According to DFT-PBEsol, Cu<sub>2</sub>Ni<sub>5</sub>Mn (space group I4/mmm, #139) (at 12 GPa) has a cell parameter a of 3.462 Å, a c-axis lattice parameter of 13.62 Å, a density of 9.673 g/cm³, a mean NN distance of 2.418 Å, a shortest Ni–neighbor distance in the first coordination shell of 2.410 Å and a maximum first-shell Ni–neighbour separation r<sub>max</sub> of 2.451 Å. According to DFT-r2SCAN, InAgS<sub>2</sub> (space group R-3m, #166) has a cell parameter a of 3.787 Å, a c-axis lattice parameter of 19.27 Å, a density of 5.968 g/cm³ and a mean NN distance of 2.682 Å. Experiment gives it a = 3.76, c = 19.364 Å (diffraction). Experiment gives InAgS2 (chalcopyrite, I-42d) a density of 4.97 g/cm³. At the DFT-r2SCAN level, α-V<sub>2</sub>Zn<sub>2</sub>O<sub>7</sub> (space group C2/c, #15) (at 4.5 GPa) shows a cell parameter a of 6.363 Å, a lattice parameter b of 8.392 Å, a c-axis lattice parameter of 10.46 Å, a density of 4.453 g/cm³, a mean NN distance of 1.762 Å and a shortest V–neighbor distance in the first coordination shell of 1.697 Å. As measured, V2Zn2O7 (C2/c) has a = 7.434, b = 8.325, c = 10.095 Å (powder X-ray diffraction, on the paper's own axes). According to DFT-HSE06, ordered AlP<sub>0.4</sub>As<sub>0.2</sub>Sb<sub>0.4</sub> (space group R3m, #160) (R3m order with 14% unlike pairs) has a cell parameter a of 4.090 Å, a c-axis lattice parameter of 50.30 Å, a density of 3.522 g/cm³ and a mean NN distance of 2.464 Å. According to DFT-r2SCAN, Ti6O (space group P-31m) (+1% uniaxial strain along [0001]) has a cell parameter a of 5.092 Å, a c-axis lattice parameter of 4.774 Å, a density of 4.696 g/cm³, a mean NN distance of 2.092 Å, a shortest Ti–neighbor distance in the first coordination shell of 2.092 Å and a maximum first-shell Ti–neighbour separation r<sub>max</sub> of 2.092 Å. As measured, unstrained Ti6O (P-31m) has a = 5.13, c = 4.74 Å (diffraction). According to DFT-r2SCAN, cubic Laves phase Co<sub>2</sub>Zr has a cell parameter a of 6.838 Å, a density of 8.686 g/cm³ and a mean NN distance of 2.557 Å. As measured, Co2Zr (Fd-3m) has a = 6.9 Å (C15) and a density of 8.46 g/cm³. According to HSE06+D3, tetragonal CHN (at 1.5 GPa) has a cell parameter a of 4.108 Å, a c-axis lattice parameter of 4.203 Å, a density of 1.265 g/cm³, a mean NN distance of 1.105 Å, a shortest C–neighbor distance in the first coordination shell of 1.083 Å and a maximum first-shell C–neighbour separation r<sub>max</sub> of 1.149 Å. In the lab, CHN (phase I (tetragonal, high-temperature), I4mm) at ambient pressure shows a = 4.63, c = 4.34 Å (diffraction). At the DFT-PBEsol level, ordered Hf<sub>0.5</sub>Zr<sub>0.5</sub>O<sub>2</sub> (space group P-4m2, #115) (+2.4% biaxial strain in the (001) plane) shows a cell parameter a of 3.655 Å, a c-axis lattice parameter of 5.108 Å, a density of 8.121 g/cm³, a mean NN distance of 2.090 Å, a shortest Zr–neighbor distance in the first coordination shell of 2.095 Å and a maximum first-shell Zr–neighbour separation r<sub>max</sub> of 2.095 Å.